ThSn3 intermetallic (Pm-3m), constrained to the ThRh3 lattice by PBEsol (remark: without LO-TO splitting) => highest phonon wavenumber at q = 0 (without LO–TO splitting) 296 1/cm
In2Sc3BN6 (P3m1) by PET-OMAD-S (machine-learned potential) (remark: without LO-TO splitting) => highest phonon wavenumber at q = 0 (without LO–TO splitting) 670 1/cm
wurtzite mercuric telluride, (11-20) in-plane biaxial strain of -1.2% by SevenNet-l3i5 (machine-learned potential) (remark: without LO-TO splitting) => highest phonon wavenumber at q = 0 (without LO–TO splitting) 128 1/cm [experimental value: HgTe (zinc blende, F-43m): highest zone-centre phonon 116 cm⁻¹ (film, 1.5 K, resonant Raman scattering)]
BiLiGe2O6 (P4/mmm), external pressure of 3 GPa by r2SCAN (remark: without LO-TO splitting) => highest phonon wavenumber at q = 0 (without LO–TO splitting) 906 1/cm
CuLi2ClBr2 (P3m1) by PET-OMAD-S (machine-learned potential) (remark: without LO-TO splitting) => highest phonon wavenumber at q = 0 (without LO–TO splitting) 367 1/cm
titania (Fm-3m), constrained to the HfO2 lattice by PET-MAD-S 1.6 (machine-learned potential) (remark: without LO-TO splitting) => highest phonon wavenumber at q = 0 (without LO–TO splitting) 466 1/cm [experimental value: unstrained TiO2 (rutile, P42/mnm): highest zone-centre phonon 826 cm⁻¹ (B2g, highest Raman-active mode)]
SbAlP2 (R3m) by PET-OMAD-S (machine-learned potential) (remark: without LO-TO splitting) => highest phonon wavenumber at q = 0 (without LO–TO splitting) 472 1/cm
scandium indium nitride (ScInN2) (P4/mmm), +1.2% uniaxial strain parallel to [110] by r2SCAN (remark: without LO-TO splitting) => highest phonon wavenumber at q = 0 (without LO–TO splitting) 532 1/cm
Ge3Si (P-4m2), +0.75% uniaxial strain along [100] by PBE (remark: without LO-TO splitting) => highest phonon wavenumber at q = 0 (without LO–TO splitting) 383 1/cm
indium aluminum phosphide (In2AlP3) (P3m1), (11-20) biaxial strain, ε_∥ = +2%, ε_⊥ = 0 by PBE (remark: without LO-TO splitting) => highest phonon wavenumber at q = 0 (without LO–TO splitting) 395 1/cm
CoNiAl2 intermetallic (P4/mmm), (100) in-plane biaxial strain of +2.4% by PET-OMAD-S (machine-learned potential) (remark: without LO-TO splitting) => highest phonon wavenumber at q = 0 (without LO–TO splitting) 348 1/cm
cesium rubidium hafnium iodide (CsRbHfI6) (F-43m) by PET-OMat-S (machine-learned potential) (remark: without LO-TO splitting) => highest phonon wavenumber at q = 0 (without LO–TO splitting) 144 1/cm